Computed values

r²SCAN+D3(BJ) gives Ag₂CuIn (P-6m2) a mean atomic volume of 17.1 A^3/atom.
GGA-PBEsol predicts that Sc₃BSn (Pm-3m) (constrained to the Sc₃BPb lattice) has an average nearest-neighbor distance of 2.507 Å and an average distance from the Sn site to its 12 nearest neighbors of 3.274 Å.
GW (G0W0 from PBE) predicts that rock-salt SrO has a calculated lowest direct bandgap of 5.037 eV. Measurements on SrO (Fm-3m) find a smallest direct gap of 5.79 eV (NaCl type, single crystal, 2 K, direct gap at X point).
GGA-PBEsol predicts that rock-salt SrTe has a ν_VRH of 0.245, a speed of sound (longitudinal, polycrystalline) of 3.621 km/s, a vt (polycrystal) of 2.103 km/s and a Debye temperature (elastic) of 210.3 K.
GGA-PBE gives W₂NbCN₂ (P3m1) a density of states within about 0.2 eV of the Fermi energy of 0.323 states/eV per atom.
PET-OMAD-S (machine-learned potential) predicts that defect chalcopyrite HgAl2Se4 (I-4) (remark: without LO-TO splitting) has a highest Γ-point phonon frequency of 370 1/cm.
GGA-PBEsol gives CaCP₂ (R-3m) a hole conductivity effective mass (directional harmonic mean) of 0.209 m0, a C11 of 35.87 GPa, a C12 of 27.79 GPa, a C13 of 29.42 GPa and a C33 of 67.54 GPa.
GGA-PBEsol predicts that AuCu3-type YIn₃ ((001)-plane biaxial strain: -3%) has a ρab (phonon-limited, 300 K) of 10.73 μΩ-cm, a c-axis electron-phonon resistivity at 300 K of 13.55 μΩ-cm, a λep of 0.400 and a mean free path le of conduction electrons at 300 K of 10.89 nm. Experiment gives unstrained YIn3 (Pm-3m) a resistivity of 8 μΩ cm (single crystal, 295 K, four-wire resistance).
HSE06@PBE predicts that RbLaO₂ (R-3m) has a calculated band-gap energy of 4.93 eV.
PET-OMAD-S (machine-learned potential) gives Cu (Fm-3m) a mean atomic volume of 11.3 A^3/atom. As measured, it has a volume of 11.81 Å³/atom (diffraction).
LDA predicts that ZrVC2 (R3m) has a density of states within about 0.2 eV of the Fermi energy of 0.647 states/eV per atom and an average Fermi velocity of 2.518 10⁵ m/s.
GGA-PBEsol predicts that rock-salt MgSe has a compression modulus of 65 GPa. As measured, MgSe (Fm-3m) has a bulk modulus of 62.8 GPa (powder, energy-dispersive X-ray diffraction under pressure).
GGA-PBEsol gives Hf2VN3 (P-3m1) (remark: doubtful; without LO-TO splitting) a highest Γ-point phonon frequency of 572 1/cm.
r²SCAN gives zinc-blende CdTe (F-43m) (under uniaxial strain of -1.5% in the [001] direction) a hole conductivity effective mass (directional harmonic mean) of 0.204 m0, an elastic strain energy of 0.579 meV atom⁻¹ and a σ_uniaxial (tensile > 0) of -0.342 GPa. When unstrained CdTe (F-43m) is measured, the hole mass is 0.72 mₑ (of the heavy hole).
GGA-PBEsol predicts that GaAl₂AsSb₂ (Cm) has a compression modulus of 58 GPa.
GGA-PBEsol predicts that ordered Sc₀.₂₅Ga₀.₅Al₀.₂₅N (Cmmm) (remark: doubtful) has a hole conductivity effective mass (directional harmonic mean) of 0.417 m0.
r²SCAN predicts that SnSi3 (P-4m2) (-0.8% uniaxial strain along [100]) has a lattice constant c of 5.768 Å, a ρ of 3.620 g/cm3, an average nearest-neighbor distance of 2.433 Å, a minimum first-shell distance around Si of 2.389 Å, a distance from silicon to the furthest atom in its first coordination sphere of 2.561 Å and a mean lateral strain ε_lat of 0.165 %.
r²SCAN gives hexagonal La₂O₂S ((0001)-plane biaxial strain: +4.5%) an elastic strain energy of 38.98 meV atom⁻¹ and an average in-plane stress (tensile positive) of 6.514 GPa.
GGA-PBE gives A15 V₃Sn (Pm-3n) (remark: doubtful: it includes the strain energy of another functional's geometry) a formation enthalpy of -0.07 eV per atom. Experiment gives it a formation enthalpy of -66.9 kJ/mol (cubic, 298 K).
GGA-PBE gives TiCu (Pmma) a density of states within about 0.2 eV of the Fermi energy of 1.162 states/eV per atom, an average Fermi velocity of 2.650 10⁵ m/s and a maximum spin magnetic moment on a single atom of 0.000 μB.
GGA-PBEsol gives alpha-LaC₂ ((001)-plane biaxial strain: +1%) a ρλ figure of merit for basal-plane transport of 14.46 10⁻¹⁶ Ω m², a c-axis resistivity–mean free path product of 9.657 10⁻¹⁶ Ω m², an elastic strain energy of 2.298 meV atom⁻¹ and an average in-plane stress (tensile positive) of 2.175 GPa.
PBEsol on HSE06 bands+SOC predicts that cubic Na₂S ((110)-plane biaxial strain: +1.5%) has a one-third of the trace of the electron mobility tensor at 300 K of 79.61 cm2/V·s, a mean μe in the strained plane at 300 K of 79.44 cm2/V·s and a μe at 300 K (⊥ strained plane) of 79.97 cm2/V·s.
vdW-DF-cx predicts that HfZrTiN₃ (I4mm) has a density of states within about 0.2 eV of the Fermi energy of 0.339 states/eV per atom.
GGA-PBEsol gives hcp Re (P63/mmc) (+1.2% biaxial strain in the (0001) plane) a ρ(300 K) of 16.3 μΩ-cm. Experiment gives unstrained Re (hcp, P63/mmc) a resistivity of 19.3 μΩ cm (293 K).
GGA-PBE predicts that MgZnSe2 (R-3m) (-3.6% uniaxial strain along [0001]) has a mean atomic volume of 19.8 A^3/atom.
GGA-PBEsol predicts that Sc2InN3 (Immm) has a GH of 127.9 GPa, an aggregate Young's modulus Y (VRH) of 316.4 GPa, a ν_VRH of 0.237, a speed of sound (longitudinal, polycrystalline) of 7.941 km/s and a vt (polycrystal) of 4.662 km/s.
PBE0 gives α-MgH₂ (P4₂/mnm) (under uniaxial strain of -0.5% in the [110] direction) a calculated band-gap energy of 5.47 eV.
MACE-MPA-0 (machine-learned potential) gives RuRh3 (Pm-3m) a ΔE_mix vs. Fm-3m Rh and Fm-3m Ru of 13.81 meV atom⁻¹.
GGA-PBEsol predicts that B1 LaS (-2.4% biaxial (001) strain at constant perpendicular cell length) has an average nearest-neighbor distance of 2.833 Å, a minimum first-shell distance around S of 2.833 Å and a distance from sulfur to the furthest atom in its first coordination sphere of 2.903 Å.
PET-OMAD-S (machine-learned potential) gives TaMo₃ (Cmmm) a GH of 82.20 GPa, an aggregate Young's modulus Y (VRH) of 221.3 GPa, a ν_VRH of 0.346, a speed of sound (longitudinal, polycrystalline) of 5.330 km/s, a vt (polycrystal) of 2.587 km/s and a Debye temperature (elastic) of 344.6 K.
GGA-PBEsol predicts that WMoCSi (P3m1) has a frequency of the lowest Γ-point optical mode (negative values denote imaginary frequencies) of 169.5 1/cm, a ρab (phonon-limited, 300 K) of 26.66 μΩ-cm, a c-axis electron-phonon resistivity at 300 K of 13.71 μΩ-cm, a λep of 0.312 and a mean free path le of conduction electrons at 300 K of 7.997 nm.
PBE0 predicts that ZB GaAs (under uniaxial strain of -1.5% in the [001] direction) has a calculated band-gap energy of 1.90 eV. In experiments on unstrained GaAs (sphalerite, F-43m), the band gap is 1.42 eV (298 K).